| Compound | Symmetry | System | Theory | Remark | Result | experiment |
|---|---|---|---|---|---|---|
| tantala (Ta2O5) | I4/mmm, #139 | at p = 6 GPa | WC | - | computed direct gap Eg,dir 1.726 eV | Ta2O5 (Amm2) at ambient pressure: band gap 4.0 eV (powder, diffuse reflectance) |
| boron nitride (BN) | P-6m2, #187 | at p = 1 GPa | rev-vdW-DF2 | - | ΔV/V -2.555 % | - |
| MgMnGe2N4 | Cm, #8 | - | PBE | not the ground state | DOS at EF 0.117 states/eV per atom; spin polarisation near the Fermi level 80.77 %; maximum local spin moment 4.169 μ_B | - |
| VMn | Pm-3m | - | PBEsol | - | bulk modulus K 264 GPa | - |
| Sc2GaN3 | P-3m1, #164 | - | PBE | - | V/N 10.9 Å^3/atom | - |
| Pb2Ru2N3F3 | Fmm2 | - | AM05 | doubtful: it includes the strain energy of another functional's geometry | formation energy -0.46 eV atom⁻¹ | - |
| Cd4SSe2Te | P3m1 | +2% biaxial strain in the (0001) plane | PET-OMAD-S (machine-learned potential) | without LO-TO splitting | highest phonon wavenumber at q = 0 (without LO–TO splitting) 263 1/cm | - |
| GeBi2Sb2Te7 | P-3m1, #164 | - | rev-vdW-DF2 | - | lattice parameter a 4.345 Å; lattice parameter c 23.90 Å; density 6.915 g/cm3; mean nearest-neighbour distance 3.059 Å | - |
| AgY3S3TeSe | P-6, #174 | - | PET-OMat-S (machine-learned potential) | - | V/N 37.7 Å^3/atom | - |
| Co3Ir2Si10 | C2/m | - | MACE-MPA-0 (machine-learned potential) | without LO-TO splitting | highest phonon wavenumber at q = 0 (without LO–TO splitting) 373 1/cm | - |
| NaMgSb | P4/nmm, #129 | - | PET-OMat-S (machine-learned potential) | - | V/N 28.0 Å^3/atom | volume 27.57 Å³/atom (diffraction) |
| ZnCdSn4O6 | Cm, #8 | (010) in-plane biaxial strain of +1.5% | PBE | - | lattice parameter a 10.05 Å; lattice constant b 5.482 Å; lattice parameter c 8.724 Å; density 5.626 g/cm3; mean nearest-neighbour distance 2.161 Å; minimum first-shell distance around O 2.089 Å | - |
| CsK2 | P63/mmc | -1% biaxial strain in the (0001) plane | PBEsol | doubtful | E_strained − E_unstrained 0.908 meV atom⁻¹ | - |
| GaAlNSb | Pmm2, #25 | - | BLYP | doubtful: it includes the strain energy of another functional's geometry | formation energy -0.18 eV atom⁻¹ | - |
| B1 aluminum nitride | - | - | PBE | - | V/N 8.4 Å^3/atom | AlN (P63mc): volume 10.43 Å³/atom (diffraction) |
| ordered Ga0.2Al0.8Sb | Imm2, #44 | (100) in-plane biaxial strain of -0.75% | PBEsol | - | E_strained − E_unstrained 1.153 meV atom⁻¹; mean in-plane stress σ∥ (positive = tensile) -0.824 GPa | - |
| wurtzite magnesium oxide | - | - | B3LYP | - | computed E_gap 5.58 eV | MgO (rock-salt, Fm-3m): band gap 7.8 eV (approximate) |
| CaSrTi2O6 | Pmm2 | +0.75% uniaxial strain along [100] | r2SCANh | - | computed direct gap Eg,dir 3.579 eV | - |
| AgSbBr4 | - | sheet | PBEsol | - | electron effective mass 0.41 m_e | - |
| ordered Hg0.125Zn0.875Te | Pm, #6 | (010) in-plane biaxial strain of +3% | PBE0@PBE | - | computed E_gap 1.94 eV | - |
| trigonal Te | P3121 | - | r2SCAN+D3(BJ) | - | V/N 34.1 Å^3/atom | volume 33.94 Å³/atom (diffraction) |
| rock-salt vanadium nitride | Fm-3m, #225 | at the lattice parameters of TiN | r²SCAN | doubtful | bulk modulus K 172 GPa | VN (Fm-3m): bulk modulus 268 GPa (single crystal, film, Voigt-Reuss-Hill average of measured single-crystal elastic constants) |
| SrAu2 | P6/mmm, #191 | - | PET-OMAD-S (machine-learned potential) | - | formation energy -0.66 eV atom⁻¹ | - |
| CuPt-ordered In0.5Ga0.5As | R3m, #160 | (0001) in-plane biaxial strain of +4.5% | PET-OMat-S (machine-learned potential) | without LO-TO splitting | highest phonon wavenumber at q = 0 (without LO–TO splitting) 225 1/cm | - |
| fluorite-type purple plague | - | uniaxial strain ε = +0.75% along [001] | EAM (force field) | - | E_strained − E_unstrained -0.148 meV atom⁻¹; uniaxial stress (tension positive) -0.320 GPa | - |
| V4Co7Ge6 | Im-3m, #229 | - | PBE | - | total magnetic moment per atom 0.31 Bohr magnetons per atom | - |
| CsCl-type lithium auride | Pm-3m, #221 | +2.4% shear, axes [001] and [110] | PBEsol | - | mean nearest-neighbour distance 2.617 Å; minimum first-shell distance around Au 2.617 Å; longest Au–X distance (X = first-shell neighbor) 2.677 Å | - |
| KFeSe2 | C2/c | - | PBEsol | doubtful: the gap is so narrow that the bands may be inverted | electron effective mass 2.11 m_e | - |
| ordered Hf0.8Zr0.2N | R-3m, #166 | - | PET-OMat-S (machine-learned potential) | - | formation energy -1.81 eV atom⁻¹ | - |
| SrSn3O4 | Cm, #8 | - | HSE03 | - | computed E_gap 1.13 eV | - |
| nickel monosilicide (NiSi) | Pmmn, #59 | - | PBEsol | - | lattice parameter a 2.962 Å; lattice constant b 3.257 Å; lattice parameter c 4.682 Å; density 6.380 g/cm3; mean nearest-neighbour distance 2.338 Å; minimum first-shell distance around Si 2.338 Å | a = 3.021 Å (synchrotron powder XRD, on the paper's own axes); NiSi (orthorhombic, Pnma): density 5.92 g/cm³ (theoretical density) |
| rock-salt InAs | Fm-3m | - | PET-OMat-S (machine-learned potential) | - | isotropic shear modulus μ (Hill approximation) 17.97 GPa; Young's modulus (Voigt–Reuss–Hill average) 49.30 GPa; energy relative to zinc blende 200.2 meV atom⁻¹; Hill-averaged Poisson ratio 0.372; longitudinal wave velocity of the polycrystalline aggregate 3.645 km/s; shear sound speed (polycrystalline) 1.646 km/s | InAs (F-43m): shear modulus 30.5 GPa (isotropic average), Young's modulus 74 GPa, Poisson's ratio 0.3, longitudinal speed of sound 4.35 km/s, transverse speed of sound 2.35 km/s |